DFT results

DFT (PBEsol) run on CuGaGe3 in P3121 finished: atomic volume = 17.2 Å³/atom
DFT (r2SCAN) run on tetragonal LaRhNiAl2 in P4/nmm finished: atomic volume = 18.2 Å³/atom
DFT (PBEsol) run on Cd4ZnS4Te in I-4m2 finished: atomic volume = 25.2 Å³/atom
SG4 run on orthorhombic VCoNi in Imm2 finished: atomic volume = 10.9 Å³/atom
DFT (r2SCAN) run on V6MoMn in P4/mmm finished: atomic volume = 13.1 Å³/atom
DFT (PBEsol) run on rhombohedral Ir2Ni3 in R-3m finished: atomic volume = 12.1 Å³/atom
DFT (r2SCAN) run on tetragonal Cu2ZnCl4 in I-42m finished: atomic volume = 21.5 Å³/atom
CHGNet 0.3.0+D3(BJ) (machine-learned potential) run on alpha-ZrNCl in Pmmn finished: atomic volume = 19.8 Å³/atom; vs experimental value: ZrNCl (R-3m): volume 17.29 Å³/atom (diffraction)
DFT (r2SCAN) run on monoclinic CuIrRu8Ni6 in C2/m finished: atomic volume = 12.5 Å³/atom
DFT (r2SCAN) run on orthorhombic MgZrNi2 in Amm2 finished: atomic volume = 15.8 Å³/atom
DFT (PBEsol) run on orthorhombic NbPb2 in Fddd finished: atomic volume = 23.6 Å³/atom
hybrid DFT (HSE06) run on monoclinic Be2Ge2P3Sb in C2 finished: atomic volume = 19.1 Å³/atom